Simulation summary

Dy2NCl3 [Pbcn] was studied in G₀W₀@r2SCAN, before the exciton (remark: 4f levels left out), where its theoretical band gap by G0W0, before the exciton equals 5.60 eV. Sn2AsTe [R-3m] was studied in r2SCAN+rVV10, where its formation energy equals -0.14 eV/atom. ZrP [Fm-3m] was studied in r2SCAN+rVV10, where its volume equals 18.4 Å³/atom. In the lab, it shows a volume of 18.30 Å³/atom (diffraction). Ga19B5N24 [P1] (without spin polarization) was studied in DFT-r2SCAN, where its formation energy equals -0.62 eV/atom. Within r2SCAN+U, Sr2CrWO6 [I4/mmm] is found to have a magnetic moment of 0.00 μB/atom. Within DFT-r2SCAN, Ni2Si [P-3m1] is found to have a shear modulus of 64 GPa and a Young's modulus of 173 GPa. In experiments on Ni2Si (Pnma), the Young's modulus is 160.88 GPa. Within a learned potential, on a structure that the potential relaxed and DFT didn't, BeNb3Hf2GeSi2 [Pnma] is found to have a volume by a learned potential, on a structure that it relaxed and DFT didn't of 16.08 Å³ per atom, a formation energy by a learned potential, on a structure that it relaxed and DFT didn't of -0.717 eV per atom and an energy above rivals by a learned potential, on a structure that it relaxed and DFT didn't of 8 meV per atom. W4NiS8 [P21/m] was studied in DFT-r2SCAN, where its energy of the cheapest swap of two unlike atoms equals 5.20 eV. Within r2SCAN+rVV10, Bi2Ta13Na [P4/mmm] is found to have a density of 14.87 g/cm³, an energy above competing phases of 38 meV/atom, a cohesive energy of 7.18 eV/atom and a states at Fermi level of 0.98 per eV per atom. Within r2SCAN+rVV10, BaLa7As6S2 [Pmmm] is found to have a formation energy of -1.99 eV/atom. WV7Lu3SiO24 [P1] was studied in DFT-HSE06 (remark: the magnetic order is undecided), where its largest atomic moment equals 0.74 μB, its magnetisation equals 0.17 T and its lead of parallel spins over the best other order equals 0.0 meV per magnetic atom. Mg5CuO6 [C2/m] was studied in DFT-HSE06, where its magnetic moment equals 0.00 μB/atom. Within DFT-r2SCAN, the (11-21) surface of La6Rh5 [P-31m] is found to have a surface energy of 0.94 J/m2. Within DFT-r2SCAN, PtHf3 [Pm-3n] (elements: metals) is found to have an energy of the cheapest swap of two unlike atoms of 1.27 eV. Within RPBE, FeMoSi (2 1 0) [Pnma] (remark: relaxed again to a b axis 9% longer than its try's) is found to have an adsorption energy of N by RPBE of -1.16 eV. ZnCuNiLiSb2 [I212121] was studied in DFT-r2SCAN, where its bulk modulus equals 84 GPa. Within r2SCAN+U, a neutral vacancy on the Ni sublattice in FeNi19O20 [P-1] is found to have a change of the net moment by a vacancy of 0.00 μB. Mo16NbZn6LiO56 [P1] was studied in DFT-r2SCAN, where its density equals 3.43 g/cm³ and its cohesive energy equals 5.34 eV/atom. Within DFT-r2SCAN, Mn5V3Si16 [P222] is found to have a largest atomic moment of 1.56 μB, a magnetisation of 0.00 T, a size of the spin polarisation at Fermi level of 0.00 % and a lead of parallel spins over the best other order of -26 meV per magnetic atom. ScInAl2O6 [P21/m] was studied in DFT-r2SCAN, where its shear modulus equals 123 GPa and its Young's modulus equals 312 GPa. Within DFT-r2SCAN, MoBa2O5 [Pna21] is found to have a formation energy of -2.82 eV/atom. Al11InO17 [P63/mmc] was studied in DFT-r2SCAN, where its density equals 3.66 g/cm³, its energy above competing phases equals 38 meV/atom and its cohesive energy equals 6.26 eV/atom. Within DFT-r2SCAN, W2Ta2Cu2O11Te2 [I4/mmm] is found to have a magnetic moment of 0.00 μB/atom. Within r2SCAN+U+rVV10, Ga5Cu5O10N2 (4 0 1) [P2/m] (remark: may be polar) is found to have a surface energy of 1.21 J/m2.